First-principles data

CrAu<sub>3</sub> in Pm-3m, No. 221 | PET-OMat-S (machine-learned potential) | energy of formation 0.04 eV/atom
AgPtCuAl<sub>5</sub> in P4mm, No. 99 | r2SCAN | lattice constant a 2.829 Å | lattice constant c 14.99 Å | density 6.941 g/cm³ | mean distance to the nearest neighbour 2.674 Å | shortest distance from Pt to its first shell of neighbours 2.646 Å | longest distance from Pt to its first shell of neighbours 2.829 Å
Zn4HfGeO8 in C2/m | r2SCAN | mean electron mass 0.30 m_e
ZnSnP<sub>2</sub> in Aem2, No. 39 | evGW0@r2SCAN | calculated band gap 1.36 eV; vs observed: ZnSnP2 (chalcopyrite, I-42d): band gap = 1.45 eV
BaHgP in P6<sub>3</sub>/mmc, No. 194 | PET-OMat-S (machine-learned potential) (remark: doubtful: it relaxed to a cell whose proportions differ from the given one's by over 8%) | lowest optical phonon at the zone centre (negative if imaginary) 39.14 cm⁻¹
Cu2ZnGeTe4 in I-4 | optPBE-vdW | volume 28.6 Å³/atom
C12H10Cl2HgN2O4 in P-1, -1.5% biaxial strain in the (001) plane | PET-OMat-S+D3(BJ) (machine-learned potential) | volume 11.1 Å³/atom; vs observed: unstrained C12H10Cl2HgN2O4 (P-1): volume = 11.63 Å³/atom (298 K, diffraction)
NiHf in P31m, No. 157 | mBEEF | density of states within about 0.4 eV of the Fermi level 0.837 states/eV per atom
CaC2 in I4/mmm, -1.2% biaxial strain in the (110) plane | PBEsol (remark: doubtful) | mean electron mass 0.42 m_e
PdPtSe4 in Pca21 | PBEsol | volume 19.3 Å³/atom
Mn<sub>4</sub>Ni<sub>5</sub> in I4/mmm, No. 139, +3% biaxial (001) strain at constant perpendicular cell length | r2SCAN (remark: not the ground state) | net moment 2.08 μB/atom
IrAl<sub>2</sub>BiO<sub>8</sub> in Cmmm, No. 65, using the IrIn<sub>2</sub>BiO<sub>8</sub> cell parameters | r2SCAN | net moment 0.17 μB/atom
In<sub>2</sub>HfBr<sub>2</sub>I<sub>4</sub> in C2/m, No. 12, (100) in-plane biaxial strain of +3% | r2SCAN | calculated band gap 2.35 eV
La<sub>4</sub>SbP<sub>2</sub>Se in P2/m, No. 10 | WC | density of states within about 0.2 eV of the Fermi level 0.327 states/eV per atom
Nb5Cr in Cmmm, -1% biaxial strain in the (001) plane | r2SCAN | longest distance from Nb to its first shell of neighbours 3.399 Å | strain normal to the (001) plane 1.056 %
SnIn2Se2Te2 in I-4m2 | r2SCAN (remark: doubtful) | density of states within about 0.2 eV of the Fermi level 0.280 states/eV per atom